Calculated properties

r2SCAN predicts that trigonal V2Ru (P-3m1) has a c-axis resistivity–mean free path product of 10.81 10⁻¹⁶ Ω m².

HSE06 predicts that La2IrTe (R-3m) has a wavenumber of the lowest-lying optical phonon at the Brillouin zone centre (negative if imaginary) of 75.04 cm-1.

rMS-RPBEl predicts that dhcp Pd has a N(E) within ~0.2 eV of E_F of 2.071 states/eV per atom and a Fermi-surface average of v_F of 2.486 10⁵ m/s.

MS1 gives cubic VF3 (Pm-3m) a cell volume per atom of 14.5 Å3/atom. Measurements on VF3 (R-3c) find a volume of 12.95 Å³/atom (diffraction).

LDA gives delafossite AgAlO2 (R-3m) a cell volume per atom of 10.6 Å3/atom. Experimentally, AgAlO2 (P63/mmc) has a volume of 11.09 Å³/atom (diffraction).

r2SCAN+D3(BJ) gives 1T-HfSe2 (+1.6% uniaxial strain along [1-100]) an E_strained − E_unstrained of 2.353 meV atom⁻¹ and a σ_uniaxial (tensile > 0) of 1.864 GPa.

r2SCAN+rVV10 predicts that monoclinic Pb2O3 (P21/c) (+2% uniaxial strain along [100]) has an E_strained − E_unstrained of 2.214 meV atom⁻¹ and a σ_uniaxial (tensile > 0) of 2.299 GPa.

MACE-MPA-0 (machine-learned potential) gives La3RuSb (Pm-3m) a wavenumber of the lowest-lying optical phonon at the Brillouin zone centre (negative if imaginary) of 15.15 cm-1.

AM05 predicts that tetragonal Pt2AlGaGe2 (P-4m2) has a N(E) within ~0.4 eV of E_F of 0.305 states/eV per atom and a formation energy referenced to the F-43m phases of PtAlGe and PtGaGe of 0.352 meV atom⁻¹.

HSE06 predicts that trigonal Ta2Nb2CN (P3m1) (+1% biaxial strain in the (11-20) plane) has a theoretical band gap E_g of 0.00 eV.

HSE06 gives orthorhombic La3As2Te (Immm) a wavenumber of the lowest-lying optical phonon at the Brillouin zone centre (negative if imaginary) of 69.86 cm-1.

SG4 predicts that rhombohedral PdPbF6 (R-3) (-1% biaxial strain in the (0001) plane) has a theoretical minimum vertical band gap of 1.863 eV.